Computed values

TiMg₂SiO₆ (R3, No. 146)
functional: MS2
theoretical band gap: 3.87 eV

Sr2SnPbO6 (P4mm)
functional: PBEsol
energy of formation: -2.00 eV per atom

ordered W₀.₅Mo₀.₅Si₂ (C2/m, No. 12), +1% biaxial strain parallel to (001)
functional: PBEsol
volume: 13.5 Å³ per atom

half-Heusler NiErSb (F4̄3m, No. 216), -0.75% biaxial strain parallel to (001)
functional: PBEsol
remark: doubtful
density of states within about 0.2 eV of the Fermi level: 2.614 states/eV per atom
energy relative to the unstrained cell: 1.474 meV/atom

SnNi (Pnma, No. 62)
functional: LDA
remark: without LO-TO splitting
top optical phonon: 227 cm⁻¹

Hf2NbTi2C5 (R3m), -0.75% biaxial strain in the (0001) plane
functional: r²SCAN
density of states within about 0.2 eV of the Fermi level: 0.213 states/eV per atom
energy relative to the unstrained cell: 2.455 meV/atom
mean in-plane stress, positive in tension: -4.559 GPa

Al₄P₂AsSb (Cm, No. 8)
functional: LDA
energy of formation: -0.43 eV per atom

NaH6TeO6F (R3), -2.4% uniaxial strain along [0001]
functional: HSE06@PBE
theoretical band gap: 5.51 eV

ScSrB₄C₄ (P4/m, No. 83), -3% uniaxial strain parallel to [110]
functional: PET-OMat-S (machine-learned potential)
energy relative to the unstrained cell: 13.29 meV/atom
uniaxial stress, positive in tension: -13.29 GPa

Ga₃Y₂N₅ (I4/mmm, No. 139)
functional: PBEsol
theoretical smallest direct gap: 0.396 eV

ordered Mg₀.₅Zn₀.₅O (P4/mmm, No. 123), +3% biaxial strain parallel to (001)
functional: vdW-DF-cx
remark: without LO-TO splitting
top optical phonon: 525 cm⁻¹

AgTiHf (I4mm, No. 107)
functional: PET-MAD-S 1.6 (machine-learned potential)
volume: 18.8 Å³ per atom

GaScYN₃ (Cm, No. 8)
functional: PET-OMAD-S (machine-learned potential)
volume: 11.8 Å³ per atom

Al₅AgCo (Cm, No. 8)
functional: MACE-MPA-0 (machine-learned potential)
bulk modulus: 90 GPa

V₄Sr₂O₉F₂ (C2/m, No. 12)
functional: PBE+U
energy of formation: -2.91 eV per atom

ordered Zr₀.₅Ti₀.₅Si (P2₁/m, No. 11), +1% biaxial strain parallel to (100)
functional: PET-OMat-S (machine-learned potential)
volume: 16.7 Å³ per atom

orthorhombic GeS (Pnma), +3.6% biaxial strain in the (100) plane
functional: GW (G0W0@PBE)
theoretical smallest direct gap: 1.921 eV
expt.: unstrained GeS (Pnma): smallest direct gap 1.7 eV (single crystal, 20 K, photoreflectance)

tin dioxide (C2/c, No. 15)
functional: WC
remark: doubtful: it includes the strain energy of another functional's geometry
energy of formation: -1.39 eV per atom
expt.: SnO2 (cassiterite, P42/mnm): formation enthalpy -581 kJ/mol (298 K)

Mo₂Hf₂CN (Cmmm, No. 65), +3% biaxial strain parallel to (010)
functional: r²SCAN
density of states within about 0.2 eV of the Fermi level: 0.622 states/eV per atom

Ti₃WO₈ (P2/m, No. 10), [010], [001] shear strain component = +2.25%
functional: PBE
remark: doubtful
density of states within about 0.4 eV of the Fermi level: 0.396 states/eV per atom

MoHfTiSi₆ (P2, No. 3)
functional: PET-MAD-S 1.6 (machine-learned potential)
energy of formation: -0.44 eV per atom

beta-zinc pyrovanadate (C2/m, No. 12)
functional: LDA
volume: 11.6 Å³ per atom
expt.: volume 12.71 Å³/atom (diffraction)

NbTiHfN₃ (P3m1, No. 156), -2.4% equibiaxial strain in (0001), other strain components zero
functional: optB88-vdW
density of states within about 0.2 eV of the Fermi level: 0.395 states/eV per atom
energy relative to the unstrained cell: 25.50 meV/atom
mean in-plane stress, positive in tension: -16.65 GPa

zincblende germanium carbide (F4̄3m, No. 216), -1% biaxial strain parallel to (001)
functional: GFN1-xTB (tight binding)
theoretical band gap: 3.13 eV

Y3Ir2Ga2Sb2 (C2/m)
functional: SevenNet-0 (machine-learned potential)
bulk modulus: 82 GPa

Y₂AgGe₂ (P4/mbm, No. 127), with the lattice vectors of MgY₂Ge₂
functional: PBE
density of states within about 0.2 eV of the Fermi level: 0.543 states/eV per atom

ordered Ga₀.₂₅Al₀.₇₅N (P3m1, No. 156), -1.5% equibiaxial strain in (0001), other strain components zero
functional: PET-MAD-S 1.6 (machine-learned potential)
energy relative to the unstrained cell: 7.634 meV/atom
mean in-plane stress, positive in tension: -7.910 GPa

InPtY (P6̄2m, No. 189)
functional: PBEsol
density of states within about 0.2 eV of the Fermi level: 0.667 states/eV per atom

BiFePb₂O₆ (Fm3̄m, No. 225), under an applied pressure of 4 GPa
functional: PBEsol
density of states within about 0.2 eV of the Fermi level: 0.242 states/eV per atom
spin polarisation near the Fermi level: -79.38 %
largest spin moment on one atom: 2.314 μB

AuLaSi (I4₁md, No. 109), with the lattice vectors of LaNiSi
functional: PBE
mean distance to the nearest neighbour: 2.619 Å
mean distance from the Au site to its 3 nearest neighbours: 2.379 Å

Ti₂ZrHfO₈ (Cmm2, No. 35), +1% [100] uniaxial strain, lateral dimensions fixed
functional: PBEsol
lowest optical phonon at the zone centre (negative if imaginary): -77.20 cm⁻¹

wurtzite indium antimonide, +2% biaxial strain parallel to (112̄0)
functional: PET-OMat-S (machine-learned potential)
remark: without LO-TO splitting
top optical phonon: 158 cm⁻¹
expt.: unstrained InSb (zincblende, F-43m): highest zone-centre phonon 179.6 cm⁻¹ (300 K, polarized micro-Raman)